Volume: calculated and measured

CHKN2 (P212121). Calculations give 13.9 Å³/atom with r²SCAN+rVV10. Measurements give 14.52 Å³/atom (diffraction).

U3Ga5 (Cmcm). Calculations give 21.4 Å³/atom with r²SCAN. Experiment gives 20.88 Å³/atom (diffraction).

MnAu2(CN)8·8H2O (P-1). Calculations give 12.04 Å³/atom with r²SCAN+rVV10. Experiment gives 12.89 Å³/atom (293 K, diffraction).

SmPd2Ga2 (I4/mmm). Calculations give 18.61 Å³/atom with r²SCAN, 19.6 Å³/atom with GGA-PBE and 17.81 Å³/atom with LDA. Experiment gives 18.52 Å³/atom (298 K, diffraction).

Yb2Au3Sn2 (R-3m). Calculations give 21.85 Å³/atom with r²SCAN+rVV10 and 22.32 Å³/atom with r²SCAN. Measurements give 21.99 Å³/atom (294 K, diffraction).

berlinite AlPO4 (P3121). Calculations give 13.38 Å³/atom with HSE, 12.95 Å³/atom with MACE-MPA-0+D3(BJ) (machine-learned potential) and 13.77 Å³/atom with GGA-PBE. In the lab it is 12.89 Å³/atom (diffraction), 12.86 Å³/atom (diffraction) and 12.88 Å³/atom (298 K, diffraction).

C11H24N2O4 (P1). Calculations give 7.67 Å³/atom with r²SCAN+rVV10. Measurements give 8.18 Å³/atom (150 K, diffraction).

C6O10N10F2 (P21/c). Calculations give 12.04 Å³/atom with r²SCAN+rVV10. Experiment gives 12.67 Å³/atom (150 K, diffraction).

PdC10N2H10Cl2 (P-1). Calculations give 10.86 Å³/atom with r²SCAN+rVV10. In the lab it is 11.40 Å³/atom (150 K, diffraction).

Nb2CS2 (P-3m1). Calculations give 17.77 Å³/atom with GGA-PBE. Measurements give 15.82 Å³/atom (diffraction).

SnSO4 (Pnma). Calculations give 13.89 Å³/atom with GGA-PBEsol, 16.36 Å³/atom with HSE and 14.89 Å³/atom with r²SCAN. Experiment gives 13.87 Å³/atom (diffraction).

Ba6Sn7S20 (C2/c). Calculations give 27.38 Å³/atom with r²SCAN+rVV10. Experiment gives 27.28 Å³/atom (293 K, diffraction).

C4H10ClF2N (P21/c). Calculations give 8.62 Å³/atom with r²SCAN+rVV10. In the lab it is 9.31 Å³/atom (293 K, diffraction).

Rb2Hf3OF12 (R-3m). Calculations give 14.15 Å³/atom with r²SCAN. Measurements give 14.17 Å³/atom (diffraction).

BaCu4VO(PO4)4 (P4212). Calculations give 11.96 Å³/atom with r²SCAN+U+rVV10 and 12.17 Å³/atom with r²SCAN+U. Experiment gives 12.12 Å³/atom (diffraction).

Rb2Bi(ClO4)5 (P-1). Calculations give 15.53 Å³/atom with r²SCAN. Experiment gives 15.50 Å³/atom (diffraction).